DFT results

Crystal, Symmetry, Case, expt., Theory, Remark, Result
monoclinic C22H14N2, P21/c, at 6 GPa, -, rVV10, -, theoretical lowest direct bandgap 1.825 eV
WSnSeS3, -, sheet, -, SOGGA, -, theoretical electronic band gap 0.00 eV
hexagonal ordered Ta0.5Nb0.5S2, P-6m2, -, -, r²SCAN+D3(BJ), -, theoretical electronic band gap 0.00 eV
Sc5Co4Sb, P4/mmm, spins ferromagnetic, -, DFT (r2SCAN), -, density of states N(E) averaged over approximately E_F ± 0.4 eV 0.457 states/eV per atom; spin polarisation of the electronic states near the Fermi level 2.71 %; maximum local spin moment 1.278 Bohr magnetons
Ru3ZnSi2, P4/mmm, at 9 GPa, -, SOGGA11, -, density of states N(E) averaged over approximately E_F ± 0.2 eV 0.615 states/eV per atom
tetragonal B2PAs, I-42d, uniaxial strain ∥ [001]: -0.8%, -, r²SCAN+rVV10, -, mean atomic volume 12.5 Å³ per atom
orthorhombic BaPtAs2, Cmcm, -, -, DFT (PBEsol), -, mean atomic volume 22.8 Å³ per atom
monoclinic Cu2CdSiSe3Te, Cm, -, -, hybrid DFT (HSE06), -, theoretical electronic band gap 1.41 eV
tetragonal NaBaCdSb, P42/mmc, -, -, r²SCAN+SOC, -, theoretical electronic band gap 0.00 eV
MgHgZnS3, P3m1, -, -, WC, -, hole effective mass m_h* harmonically averaged over directions 0.341 m_0
tetragonal ordered Cd0.5Zn0.5S, P4/mmm, -, -, DFT (PBEsol), -, calculated density 5.585 g cm⁻³; ⟨d_NN⟩ 2.620 Å; lattice constant a 3.705 Å; c-axis length 5.240 Å; average S-site bond length (6 nearest neighbors) 2.620 Å
C12H4F4At2O2, P-1, -, -, HSE06+D3(BJ), -, theoretical electronic band gap 1.76 eV
Zn8SSe7, P3m1, -, -, vdW-DF, -, theoretical lowest direct bandgap 1.610 eV
Fe4PtCo3, C2/m, -, -, SevenNet-0 (machine-learned potential), -, lowest q = 0 optical phonon frequency ν_opt (minus sign if imaginary) 75.85 cm-1
monoclinic TaNbPtS6, Cm, -, -, rev-vdW-DF2, -, mean atomic volume 20.2 Å³ per atom
In2Sn7, P-31m, -0.5% biaxial strain in the (0001) plane, -, DFT (PBEsol), doubtful, energy difference ΔE with respect to the unstrained lattice 0.412 meV/atom
cubic HfPdNiAl, F-43m, -, -, PBEsol+DMFT, -, maximum long-time d-shell magnetic moment in the paramagnetic phase 0.101 Bohr magnetons; largest instantaneous d-shell moment m_inst 1.012 Bohr magnetons; m*/m_band 1.168
double perovskite MgLa2GeO6, -, under biaxial strain of -1% in the (0001) plane, -, DD-PBE0, -, theoretical electronic band gap 6.46 eV
cubic strontium iron niobate, Fm-3m, -, -, DFT-LDA, -, density of states N(E) averaged over approximately E_F ± 0.2 eV 0.310 states/eV per atom; spin polarisation of the electronic states near the Fermi level 7.31 %; maximum local spin moment 3.566 Bohr magnetons
tetragonal barium tungstate, I41/amd, -, BaWO4 (I41/a): refractive index 1.84, G0W0+BSE, -, binding energy of the lowest zero-momentum exciton 2.013 eV; spectral position of the lowest-energy bright exciton 5.407 eV; refractive index at 589 nm including excitonic effects 1.765
monoclinic Sr4ZnCdO6, C2/m, at 4 GPa, -, hybrid DFT (HSE06), -, d_max from Zn to its first coordination shell 2.119 Å; volume change -4.038 %
trigonal TeAsI, P3m1, -, -, HSE06+D3, -, bulk modulus B_0 21 GPa
Ta6FeBi2, P-62m, -, -, MACE-MPA-0 (machine-learned potential), -, mean atomic volume 18.6 Å³ per atom
cubic Sc4C3, I-43d, under biaxial strain of -0.8% in the (110) plane, -, r²SCAN-L, -, theoretical lowest direct bandgap 0.457 eV